DFT results

According to r²SCAN+rVV10, lead selenide in Cmcm, orthorhombic (+2.4% [100] uniaxial strain) has an energy difference ΔE with respect to the unstrained lattice of 2.756 meV per atom and a uniaxial stress (tension positive) of 1.304 GPa. At the LDA level, rock-salt barium sulfide in Fm3̄m, cubic (external pressure of 2 GPa) shows an average volume per atom of 29.9 Å^3/atom. In experiments on BaS (Fm-3m) at ambient pressure, the volume is 32.58 Å³/atom (diffraction). According to GW (G0W0@PBE), HfZr₂TiO₈ in I4̄2m, tetragonal (+3% [100] uniaxial strain) has a computed minimum direct energy gap of 5.311 eV. According to PBEsol, Y₂Se₂Te in I4̄m2, tetragonal has a length of lattice vector a of 4.322 Å, a c-axis length of 17.57 Å, a theoretical density of 4.688 g/cc, an average nearest-neighbor distance of 2.782 Å, a d_min(Se–first shell) of 2.683 Å and a longest Se–neighbour distance in the first coordination sphere of 2.802 Å. At the SevenNet-l3i5 (machine-learned potential) level, Sr₂ZrRuO₆ in I4/m, tetragonal shows a ΔH_f of -2.51 eV/atom. According to HSE06, HfZrGeO6 in P3m1 has a computed minimum direct energy gap of 3.639 eV. According to PBE+D3(BJ), CrI2 in P21 (+3% biaxial strain in the (010) plane) (remark: doubtful: the gap is so narrow that the bands may be inverted) has an orientationally averaged effective hole mass (harmonic average) of 1.960 mₑ. According to rev-vdW-DF2, Sn₂AsF in Pmn2₁, orthorhombic (external pressure of 1.5 GPa) has an average volume per atom of 24.1 Å^3/atom. At the r²SCAN+SOC level, Nb₆BC₃ in Amm2, orthorhombic (remark: doubtful: it includes the strain energy of another functional's geometry) shows a ΔH_f of -0.38 eV/atom. At the LDA level, YSc2N3 in C2/m (-1.5% uniaxial strain along [010]) shows a longest Sc–neighbour distance in the first coordination sphere of 2.295 Å and a strain averaged over the two transverse directions of 0.314 %. At the PBE level, ScPb₂NbO₆ in Pmm2, orthorhombic (shear strain of +3% between the [010] and [001] directions) shows an average nearest-neighbor distance of 2.044 Å, a d_min(Nb–first shell) of 1.810 Å and a longest Nb–neighbour distance in the first coordination sphere of 2.040 Å. At the PBEsol+D3(BJ) level, Ga₂TeSe in P6₃mc, hexagonal (-1.5% equibiaxial strain in (0001)) shows a computed E_gap of 0.49 eV. When GaTe0.5Se0.5 (alloy, monoclinic, C2/m) is measured, the band gap is 1.8 eV (nanostructure, photoluminescence). According to PBE, MgZn5O6 in P3m1 has a m_e* of 0.20 mₑ. According to r²SCAN, Si₃C in R3m, rhombohedral (external pressure of 5 GPa) has an average volume per atom of 14.1 Å^3/atom. At the MACE-MPA-0 (machine-learned potential) level, Ag2InAl3 in Fmm2 shows a lowest q = 0 optical phonon frequency ν_opt (minus sign if imaginary) of 49.78 cm^-1. At the WC level, TiNiSi in F4̄3m, cubic shows an average volume per atom of 14.1 Å^3/atom. When TiNiSi (Pnma) is measured, the volume is 13.19 Å³/atom (diffraction). According to LDA, Al₂AsSb in P4/mmm, tetragonal (external pressure of 1 GPa) has a lowest q = 0 optical phonon frequency ν_opt (minus sign if imaginary) of -45.63 cm^-1. At the PBEsol level, TiMoN in I41md (-2.4% uniaxial strain along [100]) shows a mean density of states in a window of roughly ±0.2 eV centred on E_F of 0.790 states/eV per atom, an energy difference ΔE with respect to the unstrained lattice of 6.567 meV per atom and a uniaxial stress (tension positive) of -7.475 GPa. At the r²SCAN level, an atomically thin sheet of molybdenum disulfide shows an electron affinity χ of 4.43 eV. According to PET-OMat-S (machine-learned potential), calcium hydride in P4₂/mnm, tetragonal has a ΔH_f of -0.47 eV/atom. In experiments on CaH2 (Pnma), the formation enthalpy is -186.3 kJ/mol (298 K). According to PET-OMat-S (machine-learned potential), SrMg₂SnH₈ in P3̄m1, trigonal has a lowest q = 0 optical phonon frequency ν_opt (minus sign if imaginary) of -306.9 cm^-1. According to r²SCAN, CrGe₂Se₃ in Immm, orthorhombic has a mean density of states in a window of roughly ±0.2 eV centred on E_F of 0.248 states/eV per atom, a spin polarisation in the vicinity of the Fermi level of 99.54 % and a maximum spin magnetic moment on a single atom of 3.807 Bohr magnetons. According to PBEsol, Hf₂TiNbN₄ in Pmmm, orthorhombic (+1% equibiaxial strain in (100)) has a mean density of states in a window of roughly ±0.2 eV centred on E_F of 0.391 states/eV per atom, an energy difference ΔE with respect to the unstrained lattice of 3.502 meV per atom and a mean biaxial stress (tension positive) of 5.448 GPa. At the PBEsol level, PtCu2O4 in I41/a shows a theoretical density of 8.604 g/cc, an average nearest-neighbor distance of 1.883 Å, a length of lattice vector a of 5.338 Å, a c-axis length of 10.46 Å and an avg. NN distance at the Pt site (4 neighbors) of 1.949 Å.